First-principles data

compound; space group; system; method; remark; result; experiment
CuInSn2O6; R3; -1% uniaxial strain along [11-20]; vdW-DF-cx; doubtful: the average over energy may be far from the value at the Fermi level itself, and can even change the other way; density of states within about 0.2 eV of the Fermi level 0.721 states/eV per atom; -
SnTaMoS6; P3m1, no. 156; external pressure of 4.5 GPa; LDA; -; density of states within about 0.2 eV of the Fermi level 0.326 states/eV per atom; -
FePd4Ni4; C2/m, no. 12; -; r2SCAN; -; "density of states within about 0.2 eV of the Fermi level 0.891 states/eV per atom; spin polarisation near the Fermi level -75.36 %; largest spin moment on one atom 3.455 μB"; -
Rh2Cu7; P-31m, no. 162; -; PBEsol; -; "density of states within about 0.2 eV of the Fermi level 0.500 states/eV per atom; shear modulus (Hill average) 76.04 GPa; Young's modulus (Hill average) 201.8 GPa; elastic constant C11 332.8 GPa; elastic constant C12 142.9 GPa; elastic constant C13 116.8 GPa"; -
HfNbS3Te; P3m1, no. 156; -; LDA; doubtful; density of states within about 0.2 eV of the Fermi level 0.565 states/eV per atom; -
TiNbSe; P4/nmm, no. 129; -; SOGGA; -; density of states within about 0.2 eV of the Fermi level 0.623 states/eV per atom; -
Ba2Cu2NiO2Se2; I4/mmm, no. 139; -; AM05; -; density of states within about 0.2 eV of the Fermi level 0.531 states/eV per atom; -
CdHg2ZnTe4; R3m, no. 160; -; PBEsol; -; density of states within about 0.2 eV of the Fermi level 0.474 states/eV per atom; -
TiNb4; C2/m, no. 12; +1.6% [100] uniaxial strain; HSE06; -; "density of states within about 0.2 eV of the Fermi level 0.994 states/eV per atom; energy relative to the unstrained cell 2.069 meV/atom; uniaxial stress, positive in tension 2.588 GPa"; -
V4TaC5; I4/m; -; AM05; -; density of states within about 0.2 eV of the Fermi level 0.560 states/eV per atom; -
Pd4AuCuSn4; Pm; -; MS-B86bl; -; density of states within about 0.2 eV of the Fermi level 0.341 states/eV per atom; -
HfGeW2Si2; Amm2, no. 38; -; HSE06; -; density of states within about 0.2 eV of the Fermi level 0.320 states/eV per atom; -
nickel; -; +0.75% [111] uniaxial strain; r2SCAN; -; "density of states within about 0.2 eV of the Fermi level 1.312 states/eV per atom; mean Fermi velocity 3.355 10⁵ m/s; spin polarisation near the Fermi level -78.11 %; largest spin moment on one atom 0.739 μB; energy relative to the unstrained cell 0.566 meV/atom; uniaxial stress, positive in tension 2.595 GPa"; unstrained Ni (Fm-3m): ordered moment 0.62 μB (for Ni, neutron scattering)
Ni4Au3; I4/mmm, no. 139; -; BEEF-vdW; doubtful: it relaxed to a cell whose proportions differ from the given one's by over 8%; "density of states within about 0.2 eV of the Fermi level 1.115 states/eV per atom; spin polarisation near the Fermi level -63.97 %; largest spin moment on one atom 0.537 μB"; -
rutile TaO2; P42/mnm; -3.6% biaxial strain in the (110) plane; r²SCAN-L; -; "density of states within about 0.2 eV of the Fermi level 0.326 states/eV per atom; energy relative to the unstrained cell 72.70 meV/atom; mean in-plane stress, positive in tension -29.15 GPa"; -
Mn2MoS2Se4; P3m1, no. 156; -; vdW-DF-cx; -; "density of states within about 0.2 eV of the Fermi level 0.581 states/eV per atom; spin polarisation near the Fermi level -35.73 %; largest spin moment on one atom 2.634 μB"; -
Au3Sn; I4/mmm, no. 139; -; PBEsol; -; "density of states within about 0.2 eV of the Fermi level 0.273 states/eV per atom; mean Fermi velocity 8.834 10⁵ m/s"; -
BaRu2SiP; I4mm; -; BLYP; -; density of states within about 0.2 eV of the Fermi level 0.434 states/eV per atom; -
rhenium ditelluride; P63/mmc, no. 194; -; LDA; -; density of states within about 0.2 eV of the Fermi level 0.805 states/eV per atom; -
Pt4AuZn3; I4/mmm, no. 139; -; vdW-DF2; -; density of states within about 0.2 eV of the Fermi level 0.287 states/eV per atom; -
CoRh; Pnma, no. 62; lattice parameters set to CoNi values; OFR2; -; "density of states within about 0.2 eV of the Fermi level 1.236 states/eV per atom; spin polarisation near the Fermi level 11.13 %; largest spin moment on one atom 1.360 μB"; -
VFeRhPt; Pmmm, no. 47; -; LAK; doubtful; "density of states within about 0.2 eV of the Fermi level 0.519 states/eV per atom; mean Fermi velocity 3.853 10⁵ m/s; spin polarisation near the Fermi level -67.83 %; largest spin moment on one atom 3.335 μB"; -
MoCu3Te4; P-43m, no. 215; -; r2SCAN; doubtful: a missing or small moment may come from starting with too little spin, or none; density of states within about 0.2 eV of the Fermi level 0.783 states/eV per atom; -
RuCu3Ga5; I-4m2, no. 119; -; PBEsol; -; density of states within about 0.2 eV of the Fermi level 0.442 states/eV per atom; -